First-principles data

DFT (PBEsol) predicts that Co2MnPd [P4mm] has a magnetic moment of 1.82 μB per atom.

PBEsol+SOC predicts that FeBi2 [I4/mcm] has a magnetic moment of 0.78 μB per atom.

PBEsol+SOC gives CsCl-type CoSi [Pm-3m] (-0.5% uniaxial strain along [001]) a magnetic moment of 0.24 μB per atom.

DFT-LDA predicts that MnPd2In [Fm-3m] (-1.5% biaxial strain in the (001) plane) has a magnetic moment of 1.00 μB per atom.

Experiment gives HfCo2Sn (Fm-3m) a net moment of 0.502 μB/atom (or 2.15 when corrected for impurity phases, extrapolated to 0 K, by SQUID magnetometry, on an arc-melted, annealed sample). vdW-DF-cx predicts that Heusler HfCo2Sn [Fm-3m] has a magnetic moment of 0.48 μB per atom.

In the lab, unstrained Mn3Ga (tetragonal D0_22, I4/mmm) shows a saturation moment per atom of 0.25 μB (approximate value). r2SCAN meta-GGA predicts that D022-Mn3Ga [I4/mmm] (+1% uniaxial strain along [001]) has a magnetic moment of 0.50 μB per atom.

optB88-vdW predicts that F2FeO2Sr2 [I4/mmm] (ε_[110] = -2.4%, uniaxial) has a magnetic moment of 0.46 μB per atom.

WC gives Ba2TaMnO6 [Fm-3m] (remark: not the ground state) a magnetic moment of 0.40 μB per atom.

HSE06 hybrid DFT gives GaLa2NiO6 [R-3] a magnetic moment of 0.10 μB per atom.

DFT-LDA predicts that MnIrPtAu [Pmmm] (on the lattice of TiIrPtAu) has a magnetic moment of 0.94 μB per atom.

rVV10 gives manganese disulfide [P-3m1] a magnetic moment of 0.98 μB per atom.

DFT (PBEsol) predicts that Ni5Pt [P2/m] has a magnetic moment of 0.58 μB per atom.

vdW-DF-cx gives FeGaPb [F-43m] (remark: not the ground state) a magnetic moment of 0.68 μB per atom.

rSCAN gives CsFeF6 [R-3m] a magnetic moment of 0.38 μB per atom.

HSE06 hybrid DFT gives MnAu2Ga [Fm-3m] (-1.2% uniaxial strain along [110]) a magnetic moment of 1.12 μB per atom.

r2SCAN meta-GGA gives CrO4Sn [Cmmm] a magnetic moment of 0.33 μB per atom.

Experimentally, unstrained CoPt (P4/mmm) has a net moment of 1.2 μB/atom. r2SCAN meta-GGA gives fct CoPt (+2% strain along the [001] axis, no transverse cell relaxation) a magnetic moment of 1.21 μB per atom.

HSE06 hybrid DFT predicts that FeMnZn2 [Fm-3m] has a magnetic moment of 1.67 μB per atom.

BLYP predicts that F6MnRh [R-3] (remark: not the ground state) has a magnetic moment of 0.50 μB per atom.

r2SCAN meta-GGA predicts that FeNbW [Imma] has a magnetic moment of 0.61 μB per atom.

DFT (PBEsol) gives Au3V [Pm-3m] a magnetic moment of 0.85 μB per atom.

rVV10 predicts that MoS2Se2V [P3m1] (at 2 gigapascals) has a magnetic moment of 0.14 μB per atom.

optB86b-vdW gives FeMn2Si [Pmmm] (remark: doubtful) a magnetic moment of 0.51 μB per atom.

HSE06+D3(BJ) predicts that copper metasilicate [Pmma] (ε_[010] = +3%, uniaxial) (remark: not the ground state) has a magnetic moment of 0.20 μB per atom.